Task: estimate the PBE result for zinc-blende gallium mononitride in No. 216 (+2.4% biaxial strain in the (110) plane) (remark: without LO-TO splitting).
Answer: top zone-centre optical mode 503 cm^-1
When unstrained GaN (F-43m) is measured, the highest zone-centre phonon is 552 cm⁻¹.

Task: estimate the PET-OMat-S (machine-learned potential) result for Sr2FeNiO6 in No. 225 (remark: without LO-TO splitting).
Answer: top zone-centre optical mode 539 cm^-1

Task: estimate the MACE-MPA-0 (machine-learned potential) result for Ni2InSb in P21 (remark: doubtful: it relaxed to a cell whose proportions differ from the given one's by over 8%; without LO-TO splitting).
Answer: top zone-centre optical mode 194 cm^-1

Q: What does PBEsol give for AgAlO2 in P63/mmc (remark: without LO-TO splitting)?
A: The top zone-centre optical mode is 782 cm^-1.
As measured, AgAlO2 (3-layer polytype, R-3m) has a highest zone-centre phonon of 711 cm⁻¹ (powder, Raman).

Task: estimate the PBEsol result for wurtzite InN in P63mc (+3.6% shear strain between [0001] and [1-100]) (remark: without LO-TO splitting).
Answer: top zone-centre optical mode 560 cm^-1
Experimentally, InN (F-43m) has a highest zone-centre phonon of 457 cm⁻¹ (film, Raman scattering).

Task: estimate the PET-OMAD-S (machine-learned potential) result for ZnSiSb2 in I-42d (remark: without LO-TO splitting).
Answer: top zone-centre optical mode 336 cm^-1

Task: estimate the PBEsol result for CoPt in No. 221 (remark: without LO-TO splitting).
Answer: top zone-centre optical mode 209 cm^-1

Q: What does PBEsol give for CoAl2 in No. 164 (remark: without LO-TO splitting)?
A: The top zone-centre optical mode is 349 cm^-1.

Q: What does LDA give for HP3-silicon(IV) sulfide (-4.5% uniaxial strain along [100]) (remark: without LO-TO splitting)?
A: The top zone-centre optical mode is 544 cm^-1.
Experiment gives unstrained SiS2 (bulk chain structure of edge-sharing tetrahedra, Ibam) a highest zone-centre phonon of 630 cm⁻¹ (Raman).

Q: What does PBE+D3(BJ) give for SrBiS2F in No. 129 (remark: without LO-TO splitting)?
A: The top zone-centre optical mode is 371 cm^-1.

Task: estimate the r2SCAN result for a sheet of CdPSe3 (+1% biaxial strain in its plane) (remark: doubtful; without LO-TO splitting).
Answer: top zone-centre optical mode 467 cm^-1

Task: estimate the PET-MAD-S 1.6 (machine-learned potential) result for Hg3As2 (mercuric arsenide) in No. 224 (remark: without LO-TO splitting).
Answer: top zone-centre optical mode 129 cm^-1

Q: What does LDA give for ordered W0.5Mo0.5Si2 in No. 65 (+3% biaxial strain in the (100) plane, other dimensions held) (remark: without LO-TO splitting)?
A: The top zone-centre optical mode is 399 cm^-1.

Task: estimate the PET-MAD-S 1.6 (machine-learned potential) result for MoRu in P-6m2 (+0.8% biaxial strain in the (0001) plane) (remark: without LO-TO splitting).
Answer: top zone-centre optical mode 150 cm^-1

Task: estimate the PBE result for delta-tungsten mononitride in No. 187 (-1.5% biaxial strain in the (11-20) plane) (remark: without LO-TO splitting).
Answer: top zone-centre optical mode 489 cm^-1

Q: What does LDA give for tellurium-I (+0.75% shear strain between [1-100] and [11-20]) (remark: without LO-TO splitting)?
A: The top zone-centre optical mode is 125 cm^-1.
Experimentally, unstrained Te (P3221) has a highest zone-centre phonon of 142 cm⁻¹ (Raman).

Task: estimate the MACE-MPA-0+D3(BJ) (machine-learned potential) result for HfSSe in P3m1 (-3% uniaxial strain along [0001]) (remark: without LO-TO splitting).
Answer: top zone-centre optical mode 309 cm^-1

Task: estimate the MACE-MPA-0 (machine-learned potential) result for CdHgPCl in No. 25 (remark: without LO-TO splitting).
Answer: top zone-centre optical mode 365 cm^-1

Q: What does PBEsol give for 4H-carborundum (+0.5% biaxial strain in the (0001) plane) (remark: without LO-TO splitting)?
A: The top zone-centre optical mode is 901 cm^-1.
In the lab, unstrained SiC (3C (zinc blende), F-43m) shows a highest zone-centre phonon of 797.5 cm⁻¹ (292 K, FTIR reflectance).

Task: estimate the PET-OMat-S (machine-learned potential) result for ZrTi3Nb2N6 in No. 123 (remark: without LO-TO splitting).
Answer: top zone-centre optical mode 604 cm^-1

Q: What does r2SCAN give for W2Ta3 in No. 69 (on the lattice of W2Mo3) (remark: without LO-TO splitting)?
A: The top zone-centre optical mode is 223 cm^-1.

Q: What does PBE give for perovskite MgCNi3 (remark: without LO-TO splitting)?
A: The top zone-centre optical mode is 568 cm^-1.

Task: estimate the PBEsol result for AlBP2 in P3m1 (on the lattice of GaBP2) (remark: without LO-TO splitting).
Answer: top zone-centre optical mode 713 cm^-1

Task: estimate the LDA result for a 2D slab of ZrS2 (zirconium disulphide) (-1.5% uniaxial strain along a shortest lattice vector) (remark: without LO-TO splitting).
Answer: top zone-centre optical mode 350 cm^-1

Task: estimate the LDA result for zinc-blende InP in F-43m (+2% biaxial strain in the (001) plane, other dimensions held) (remark: without LO-TO splitting).
Answer: top zone-centre optical mode 293 cm^-1
Experiment gives unstrained InP (zincblende, F-43m) a highest zone-centre phonon of 308.2 cm⁻¹ (4.2 K, quoted from earlier work).

Task: estimate the GFN1-xTB (tight binding) result for V4MoN5 in No. 166 (remark: doubtful: it relaxed to a cell whose proportions differ from the given one's by over 8%; without LO-TO splitting).
Answer: top zone-centre optical mode 439 cm^-1

Q: What does LDA give for CdSnO2 in No. 99 (remark: without LO-TO splitting)?
A: The top zone-centre optical mode is 492 cm^-1.

Q: What does PBE give for B2 YZn in No. 221 (remark: without LO-TO splitting)?
A: The top zone-centre optical mode is 140 cm^-1.

Q: What does Stillinger-Weber (force field) give for ordered Hg0.5Cd0.5Te in No. 186 (remark: without LO-TO splitting)?
A: The top zone-centre optical mode is 198 cm^-1.

Q: What does r2SCAN give for Na3NbO8 in No. 121 (remark: without LO-TO splitting)?
A: The top zone-centre optical mode is 908 cm^-1.

Task: estimate the PBE result for TaW in Cmmm (remark: without LO-TO splitting).
Answer: top zone-centre optical mode 191 cm^-1

Q: What does revPBE give for rock-salt titanium(III) nitride in No. 225 (remark: without LO-TO splitting)?
A: The top zone-centre optical mode is 491 cm^-1.